Task: estimate the GFN1-xTB (tight binding) result for orthorhombic GaB₃N₄ [Imm2, No. 44] (pressure: 4 GPa) (remark: doubtful).
Answer: hole mass (harmonic mean over directions) 1.571 m_e

Task: estimate the MACE-MPA-0 (machine-learned potential) result for cubic SnCr₃ [Pm-3n, No. 223].
Answer: shear modulus (Hill average) 34.82 GPa, Young's modulus (Hill average) 97.64 GPa, elastic constant C11 248.7 GPa, elastic constant C12 125.0 GPa, elastic constant C44 23.23 GPa and Poisson's ratio (Hill average) 0.402

Task: estimate the HSE06+D3 result for monoclinic C₂N₄O₄S₃ [C2/c, No. 15] (pressure: 1.5 GPa).
Answer: volume 14.1 Å³ per atom
Experiment gives C2N4O4S3 (C2/c) at ambient pressure a volume of 15.61 Å³/atom (293 K, diffraction).

Task: estimate the ωB97X result for triclinic C₄H₈N₁₀O₈ [P-1, No. 2] ((010)-plane biaxial strain: +1.6%).
Answer: calculated smallest direct gap 8.704 eV

Q: What does mBJ give for InGaZnO4 [R3m] (+4.5% shear strain between [11-20] and [1-100]) (remark: doubtful)?
A: The hole mass (harmonic mean over directions) is 1.828 m_e.

Q: What does HSE06 give for monoclinic ZnKSbBr₂Cl₄ [C2, No. 5] (remark: doubtful)?
A: The hole mass (harmonic mean over directions) is 3.371 m_e.

Task: estimate the TPSS result for monoclinic Al₂Ga₂NP₃ [Cm, No. 8] (biaxially strained by +2% in the (100) plane, cell otherwise fixed).
Answer: calculated smallest direct gap 0.546 eV

Q: What does PBEsol give for tetragonal Ni₃Zr₅ [P4/mmm, No. 123]?
A: The formation energy is -0.30 eV per atom.

Task: estimate the PBEsol+DMFT result for rhombohedral IrCo₃Li₄Te₈ [R-3m, No. 166].
Answer: calculated band gap 0.00 eV

Task: estimate the r²SCAN result for rhombohedral AlGa₃BSb₅ [R3m, No. 160].
Answer: volume 26.8 Å³ per atom

Task: estimate the PBEsol result for tetragonal CuPt₄Ni₃ [P4/mmm, No. 123] (uniaxial strain ∥ [001]: +2%).
Answer: energy relative to the unstrained cell 2.505 meV/atom and uniaxial stress, positive in tension 3.120 GPa

Q: What does r2SCAN+rVV10 give for Rh2NiCu2Al5 [Cm]?
A: The formation energy is -0.57 eV per atom.

Task: estimate the MACE-MPA-0 (machine-learned potential) result for gamma-Si₃N₄ [Fd-3m, No. 227] ((111)-plane biaxial strain: +3%).
Answer: volume 9.0 Å³ per atom
As measured, unstrained Si3N4 (P63/m) has a volume of 10.40 Å³/atom (295 K, diffraction).

Task: estimate the HSE06 result for cubic LiRb₂NF₆ [Fm-3m, No. 225].
Answer: volume 13.2 Å³ per atom

Task: estimate the MACE-MPA-0 (machine-learned potential) result for orthorhombic Ag₇Pt₃ [Amm2, No. 38].
Answer: formation energy 0.02 eV per atom

Q: What does optB88-vdW give for cubic CuMo [Pm-3m, No. 221] (remark: doubtful: it includes the strain energy of another functional's geometry)?
A: The formation energy is 0.50 eV per atom.